DFT results

## rhombohedral sodium aluminum bismuth oxide NaAl2BiO6 (space group R3, #146), keeping the NaTi2BiO6 lattice
HSE06 results
calculated energy band gap: 1.85 eV

## trigonal barium cadmium copper phosphide BaCdCu2P2 (space group P-3m1, #164)
PET-OMat-S (machine-learned potential) results
bulk elastic modulus: 69 GPa

## orthorhombic Ca3GeO (space group Imma, #74)
LDA results
atomic volume: 19.7 A^3/atom
measured: Ca3GeO (Pm-3m): volume = 21.14 Å³/atom (diffraction)

## LiSr2LaSe4 (space group P2/m)
r2SCAN results
CBM effective mass: 0.48 m0